Simulation summary

Crystal & Space group & Case & Method & Remark & Result & observed \\
\hline
δ′-NNb & P6_3/mmc & initially P63/mmc & PET-OMat-S (machine-learned potential) & - & Hill-averaged shear modulus GH 176.4 GPa; Young's modulus (Voigt–Reuss–Hill average) 447.9 GPa; elastic modulus C11 546.8 GPa; elastic modulus C12 226.8 GPa; elastic modulus C13 188.1 GPa; elastic modulus C33 620.5 GPa & NNb (hexagonal epsilon-NNb, P63/mmc): shear modulus 200.5 GPa (ceramic, 300 K, ultrasonic interferometry); NNb (ε, hexagonal, P63/mmc): Young's modulus 480 GPa \\
tetragonal GaN2Y & P-4m2 & - & MACE-MPA-0+D3(BJ) (machine-learned potential) & - & Hill-averaged shear modulus GH 26.23 GPa; Young's modulus (Voigt–Reuss–Hill average) 73.19 GPa; elastic modulus C11 193.9 GPa; elastic modulus C12 85.27 GPa; elastic modulus C13 109.0 GPa; elastic modulus C33 110.8 GPa & - \\
rhombohedral N2SnZn & R3m & - & DFT (PBEsol) & - & Hill-averaged shear modulus GH 59.98 GPa; Young's modulus (Voigt–Reuss–Hill average) 157.6 GPa; elastic modulus C11 254.3 GPa; elastic modulus C12 108.2 GPa; elastic modulus C13 76.35 GPa; elastic modulus C33 241.9 GPa & - \\
trigonal LaLuO3 & P3m1 & - & DFT (PBEsol) & - & Hill-averaged shear modulus GH 30.29 GPa; Young's modulus (Voigt–Reuss–Hill average) 84.64 GPa; elastic modulus C11 225.2 GPa; elastic modulus C12 157.6 GPa; elastic modulus C13 90.88 GPa & - \\
orthorhombic Al2AsP & Ima2 & - & GFN1-xTB (tight binding) & - & Hill-averaged shear modulus GH 33.42 GPa; Young's modulus (Voigt–Reuss–Hill average) 86.36 GPa; max. Γ phonon freq. (computed cell) 388.8 cm^-1; energy relative to the R3m ordering -1.144 meV per atom & - \\
TiWTe8 & P422 & - & PET-MAD-S 1.6 (machine-learned potential) & - & Hill-averaged shear modulus GH 16.60 GPa; Young's modulus (Voigt–Reuss–Hill average) 41.54 GPa; elastic modulus C11 68.58 GPa; elastic modulus C12 11.21 GPa; elastic modulus C13 2.02 GPa; elastic modulus C33 82.88 GPa & - \\
fcc Ru & - & - & MACE-MPA-0 (machine-learned potential) & - & Hill-averaged shear modulus GH 214.8 GPa; Young's modulus (Voigt–Reuss–Hill average) 527.0 GPa; elastic modulus C11 524.3 GPa; elastic modulus C12 220.6 GPa; elastic modulus C44 270.9 GPa; Poisson's ratio from the Hill-averaged bulk and shear moduli 0.227 & Ru (P63/mmc): shear modulus 172 GPa, Young's modulus 413.7 GPa (polycrystal, 293 K), Poisson's ratio 0.245 (single crystal, Hill average of measured single-crystal constants) \\
rhombohedral InN2Sc & R-3m & - & PET-OMAD-S (machine-learned potential) & - & Hill-averaged shear modulus GH 102.8 GPa; Young's modulus (Voigt–Reuss–Hill average) 258.6 GPa; elastic modulus C11 353.4 GPa; elastic modulus C12 110.0 GPa; elastic modulus C13 87.65 GPa; elastic modulus C33 328.9 GPa & - \\
hexagonal Co3Cu3InNi & P-6m2 & - & PET-OMat-S (machine-learned potential) & - & Hill-averaged shear modulus GH 50.28 GPa; Young's modulus (Voigt–Reuss–Hill average) 135.3 GPa; elastic modulus C11 218.5 GPa; elastic modulus C12 126.2 GPa; elastic modulus C13 93.21 GPa; elastic modulus C33 249.1 GPa & - \\
cubic Cl3CsGe & Pm-3m & - & PET-OMat-S (machine-learned potential) & - & Hill-averaged shear modulus GH 13.89 GPa; Young's modulus (Voigt–Reuss–Hill average) 35.54 GPa; elastic modulus C11 53.96 GPa; elastic modulus C12 13.32 GPa; elastic modulus C44 10.72 GPa; Poisson's ratio from the Hill-averaged bulk and shear moduli 0.280 & - \\
orthorhombic AlBiInP & Pmm2 & - & DFT (PBE) & doubtful & Hill-averaged shear modulus GH 24.36 GPa; Young's modulus (Voigt–Reuss–Hill average) 62.61 GPa; Poisson's ratio from the Hill-averaged bulk and shear moduli 0.285; polycrystalline longitudinal elastic wave velocity vl 3.865 km/s; polycrystalline shear wave velocity 2.119 km/s; Debye temperature from elastic constants 228.4 K & - \\
tetragonal BCu2GaS4 & I-4 & - & MACE-MPA-0+D3(BJ) (machine-learned potential) & - & Hill-averaged shear modulus GH 39.97 GPa; Young's modulus (Voigt–Reuss–Hill average) 105.7 GPa; elastic modulus C11 133.0 GPa; elastic modulus C12 81.15 GPa; elastic modulus C13 82.67 GPa; elastic modulus C33 133.4 GPa & - \\